C18H8N4O2 (P21/c): calculated and measured properties

Volume. Calculations give 9.68 Å³/atom with rVV10 and 9.651 Å³/atom with r2SCAN+D3(BJ). In the lab it is 10.16 Å³/atom (296 K, diffraction).